Simulation summary

* V2Fe2Co3 (space group R3m): PBEsol formation energy per atom 0.1 eV atom⁻¹
* Sr4Zn2N2AsP (space group Pm): MACE-MPA-0+D3(BJ) (machine-learned potential) formation energy per atom -0.9 eV atom⁻¹
* Ti2VNi3 (space group R-3m): r²SCAN+rVV10 (remark: doubtful: it includes the strain energy of another functional's geometry) formation energy per atom -0.3 eV atom⁻¹
* LaAg3Sb2 (space group P-3m1): SOGGA formation energy per atom -0.4 eV atom⁻¹
* Mo3VTe8 (space group Pmm2): HSE06 (remark: doubtful: it includes the strain energy of another functional's geometry) formation energy per atom -0.3 eV atom⁻¹
* BeCd3Te4 (space group P-4m2): PBEsol formation energy per atom -0.3 eV atom⁻¹
* TiMnAu6 (space group C2/m): HSE06 formation energy per atom -0.3 eV atom⁻¹
* AgAlSnSe4 (space group I-4): r2SCAN formation energy per atom -0.6 eV atom⁻¹
* RhPt5Ni4 (space group P4/mmm): SOGGA (remark: doubtful: it includes the strain energy of another functional's geometry) formation energy per atom -0.1 eV atom⁻¹
* PtAgRu6 (space group P4/mmm): r2SCAN formation energy per atom 0.3 eV atom⁻¹
* Ga5AlN3P3 (space group Cm): PBEsol formation energy per atom -0.4 eV atom⁻¹
* TiS2 (space group C2/m): r²SCAN+D3(BJ) formation energy per atom -1.4 eV atom⁻¹; vs measured: TiS2 (P-3m1): formation enthalpy -407 kJ/mol, or -1.406 eV/atom (powder, thermochemical tables of Kubaschewski et al.)